[WC] MoRe6Co (space group P-6m2, no. 187), (11-20)-plane biaxial strain: +3%: calculated band gap = 0.00 eV
[PBEsol] WMoS3Se, ultrathin sheet: calculated band gap = 1.80 eV
[HSE06] orthorhombic tridymite (silicon dioxide) (space group C222_1, no. 20), +2% (001) biaxial strain, out-of-plane dimension fixed: calculated band gap = 7.22 eV [experimental value: unstrained SiO2 (amorphous, fused silica): band gap 8.9 eV]
[PBEsol] gamma-CuI (space group F-43m): calculated band gap = 0.99 eV [experimental value: band gap 3.0 eV (approximate)]
[HSE06@PBE] GeSiO4 (space group Imm2), at 5 GPa: calculated band gap = 6.23 eV
[HSE06] boron nitride (BN) (space group P-6m2, no. 187): calculated band gap = 5.69 eV [experimental value: optical gap 6.04 eV (deep-UV cryogenic micro-photoluminescence of the exciton)]
[PBEsol] Sn3S2Se (space group Immm, no. 71), (100)-plane biaxial strain: -3%: calculated band gap = 0.00 eV
[GW (G0W0 from PBE)] zinc-blende germanium carbide, under uniaxial strain of +3.6% in the [111] direction: calculated band gap = 2.16 eV
[PBEsol] InAl3N4 (space group P3m1), +1% biaxial strain in the (0001) plane: calculated band gap = 1.22 eV
[LDA] hexagonal GST-147 (remark: doubtful: the gap is so narrow that the bands may be crossed or inverted): calculated band gap = 0.08 eV [experimental value: GeSb4Te7 (amorphous): optical gap 0.5 eV (film, optical transmission)]
[PBE] zirconium titanate (ZrTiO4) (space group P2_1/m, no. 11): calculated band gap = 3.10 eV [experimental value: ZrTiO4 (alloy, Pbcn): band gap 3.65 eV (diffuse reflectance at room temperature)]
[HSE06] delafossite copper indium oxide (space group R-3m, no. 166), under uniaxial strain of -3% in the [0001] direction: calculated band gap = 1.68 eV
[HSE06] scandium niobate (ScNbO4) (space group P-4m2, no. 115), under 20 GPa: calculated band gap = 3.31 eV [experimental value: ScNbO4 (P2/c): optical gap 4.8 eV (from a fit with excitons, not a Tauc plot, at room temperature, by diffuse reflectance, on a powder)]
[r²SCAN] TaGe2Sb (space group R3m, no. 160): calculated band gap = 0.00 eV
[HSE06@PBE] KHF2 (space group I4/mcm), +1.2% biaxial strain in the (110) plane: calculated band gap = 9.68 eV
[LDA] rock-salt RbCl (space group Fm-3m), at 4.5 GPa: calculated band gap = 5.37 eV [experimental value: RbCl (NaCl structure, Fm-3m) at ambient pressure: band gap 8.5 eV]
[r2SCANh] GaLuO3 (space group R32, no. 155): calculated band gap = 4.33 eV
[PBE+D3(BJ)] kochkarite (PbBi4Te7): calculated band gap = 0.34 eV [experimental value: band gap 0.2 eV]
[HSE06] 4H-ZnS (space group P63mc), -2.25% biaxial strain in the (0001) plane, other dimensions held: calculated band gap = 3.35 eV [experimental value: unstrained ZnS (4H, P63mc): band gap 3.85 eV]
[PBEsol] In3Sc5N8 (space group P3m1, no. 156): calculated band gap = 0.90 eV
[HSE06@PBE] 4H-SiC (space group P63mc), +1.5% biaxial strain in the (0001) plane: calculated band gap = 3.14 eV [experimental value: unstrained SiC (4H polytype, P63mc): band gap 3.26 eV]
[GFN1-xTB (tight binding)] WMoSe4 (space group P-6m2, no. 187), (0001)-plane biaxial strain: +2.4%: calculated band gap = 0.71 eV [experimental value: Mo0.5W0.5Se2 (monolayer, P63/mmc): optical gap 1.65 eV (monolayer, 12 K, photoluminescence)]
[HSE06] La2GeSiO7 (space group Cm, no. 8), constrained to the In2GeSiO7 lattice: calculated band gap = 6.08 eV
[GW (G0W0 from PBE)] cubic perovskite STO, under 16 GPa: calculated band gap = 3.45 eV [experimental value: SrTiO3 (cubic perovskite, Pm-3m) at ambient pressure: band gap 3.2 eV]